DFT results

We ran HISS on Al3 In1 N2 P2 (P3m1, No. 156) and found that its mean atomic volume is 16.2 Å^3/atom.
When Al1 As1 In2 P2 (Cm, No. 8) is calculated with r²SCAN, the mean atomic volume is 24.7 Å^3/atom.
When Al2 B1 Ga1 N4 (I-42m, No. 121) (under 6 GPa pressure) is calculated with PBEsol, the mean atomic volume is 9.1 Å^3/atom.
We ran PBEsol on In5 Pd1 Zr1 (P4/mmm, No. 123) and found that its mean atomic volume is 21.6 Å^3/atom.
When Ag4 Pd2 Pt3 (Fmm2, No. 42) is calculated with PBEsol, the mean atomic volume is 15.5 Å^3/atom.
When β-gallium(II) selenide (P63/mmc, No. 194) (+0.75% uniaxial deformation along [1-100]) is calculated with r2SCAN+D3(BJ), the mean atomic volume is 24.7 Å^3/atom. Measurements on unstrained GaSe (P63/mmc) find a volume of 24.24 Å³/atom (diffraction).
We ran PET-OMat-S (machine-learned potential) on PbSn (R-3m) (-2% uniaxial strain along [1-100]) and found that its mean atomic volume is 39.9 Å^3/atom.
When In3NPAs (Imm2) is calculated with r²SCAN, the mean atomic volume is 22.7 Å^3/atom.
We ran r²SCAN on Ge1 Si6 Sn3 (R3m, No. 160) and found that its mean atomic volume is 24.5 Å^3/atom.
When Al1 As1 N1 P1 (P2221, No. 17) is calculated with PET-OMAD-S (machine-learned potential), the mean atomic volume is 15.9 Å^3/atom.
When As1 At3 (R-3, No. 148) is calculated with r2SCAN+D3(BJ), the mean atomic volume is 40.1 Å^3/atom.
When Ge1 Pt1 W1 (P4/nmm, No. 129) is calculated with r²SCAN, the mean atomic volume is 16.2 Å^3/atom.